DFT results

When rhombohedral Mo4W3 (R-3m) is calculated with PET-OMat-S (machine-learned potential), the energy of formation is 0.39 eV/atom.
We ran DFT (r2SCAN) on trigonal ordered Hg0.5Cd0.5S0.5Te0.5 (P3m1) and found that its lowest optical phonon at the zone centre (negative if imaginary) is 19.20 cm⁻¹.
When rhombohedral Sc6YN7 (R-3m) (-0.5% biaxial strain parallel to (0001)) is calculated with DFT (PBEsol), the density of states within about 0.4 eV of the Fermi level is 0.044 states/eV per atom, the energy relative to the unstrained cell is 0.936 meV/atom and the mean in-plane stress, positive in tension is -2.376 GPa.
We ran PET-OMat-S (machine-learned potential) on Ge5SiN8 (I-4) and found that its volume is 11.3 Å³/atom.
When trigonal ordered Ge0.5SiSn0.5C (P3m1) is calculated with WC, the density of states within about 0.2 eV of the Fermi level is 0.142 states/eV per atom.
When ZrVS4 (P-3m1) (+1% biaxial strain in the (0001) plane) is calculated with DFT (LDA) (remark: doubtful), the density of states within about 0.2 eV of the Fermi level is 0.360 states/eV per atom and the spin polarisation near the Fermi level is 70.36 %.
When rhombohedral MoLiN2 (R3m) is calculated with DFT (PBE), the volume is 9.7 Å³/atom.
We ran PBEsol+D3(BJ) on rhombohedral PbBeAs2 (R3m) and found that its calculated band gap is 0.00 eV.
We ran GW (G₀W₀@PBEsol) on tetragonal ordered Zr0.25Ti0.75O2 (P-4m2) (-1.2% biaxial strain parallel to (110)) and found that its calculated smallest direct gap is 3.845 eV.
We ran PET-OMat-S+D3(BJ) (machine-learned potential) on ZrSSe (C2/m) (-0.75% uniaxial strain along [010]) and found that its lowest optical phonon at the zone centre (negative if imaginary) is 68.49 cm⁻¹.
When orthorhombic ordered Mo0.25W0.75Te2 (Imm2) (-1.5% strain applied along the [001] axis) is calculated with rev-vdW-DF2, the lattice constant a is 3.547 Å, the lattice constant b is 28.27 Å, the lattice constant c is 6.032 Å, the density is 9.159 g/cm³, the mean distance to the nearest neighbour is 2.725 Å and the shortest distance from Te to its first shell of neighbours is 2.722 Å.
We ran DFT (PBEsol) on AuCuSn2 (P3m1) (-1.2% biaxial strain in the (0001) plane) and found that its density of states within about 0.4 eV of the Fermi level is 0.326 states/eV per atom, its energy relative to the unstrained cell is 3.647 meV/atom and its mean in-plane stress, positive in tension is -2.147 GPa.
We ran PET-OMat-S (machine-learned potential) on B1 MgTe (starting from the P3221 structure) and found that its volume is 26.6 Å³/atom. In experiments on MgTe (P63mc), the volume is 33.00 Å³/atom (diffraction).
When monoclinic PbGe3Si2N8 (Pm) ([010] axis strained by -3.6%, remaining dimensions unchanged) is calculated with PW91 (remark: doubtful), the hole mass (harmonic mean over directions) is 1.835 m_e.
When trigonal Sn2Pb2RbCsO7 (P3) (+2% strain applied along the [1-100] axis) is calculated with DFT (PBEsol) (remark: doubtful: the cells may differ in a second way, such as a distortion that only some of them made, so their differences needn't come from the stated change), the energy relative to the unstrained cell is -0.074 meV/atom and the uniaxial stress, positive in tension is 0.870 GPa.
We ran optB88-vdW on tetragonal Sn3HfO8 (I-42m) and found that its calculated band gap is 1.96 eV.
When wurtzite BP (P63mc) is calculated with SevenNet-0 (machine-learned potential), the volume is 11.8 Å³/atom. In the lab, BP (F-43m) shows a volume of 11.68 Å³/atom (diffraction).
We ran DFT (r2SCAN) on ZrTiN2 (P2/m) (+1.2% uniaxial strain along [001]) and found that its volume is 10.9 Å³/atom.
We ran DFT (PBEsol) on orthorhombic Al3NP2 (C222) (-2% strain applied along the [100] axis) and found that its lattice constant a is 4.991 Å, its lattice constant b is 15.27 Å, its lattice constant c is 5.143 Å, its density is 2.658 g/cm³, its mean distance to the nearest neighbour is 2.090 Å and its shortest distance from P to its first shell of neighbours is 2.298 Å.
We ran DFT (PBE) on tetragonal HfCo2Si2 (I4/mmm) (-3% biaxial strain parallel to (001)) and found that its strain normal to the (001) plane is 2.304 %.
We ran DFT (PBE) on 3C-Ag and found that its volume is 17.8 Å³/atom. Experiment gives it a volume of 17.05 Å³/atom (293 K, diffraction).
We ran DFT (PBE) on Sn2Ge3SiN8 (C2) (+3.6% biaxial strain in the (001) plane) and found that its longest distance from Si to its first shell of neighbours is 1.802 Å and its strain normal to the (001) plane is -2.252 %.
When orthorhombic Hf4CN2 (Cmme) (-1.6% biaxial strain parallel to (001)) is calculated with SevenNet-0 (machine-learned potential), the energy relative to the unstrained cell is 7.030 meV/atom and the mean in-plane stress, positive in tension is -5.206 GPa.
When SrHf7 (Pmm2) (+0.75% biaxial strain in the (001) plane) is calculated with BLYP, the density of states within about 0.2 eV of the Fermi level is 0.950 states/eV per atom, the energy relative to the unstrained cell is 1.204 meV/atom and the mean in-plane stress, positive in tension is 1.071 GPa.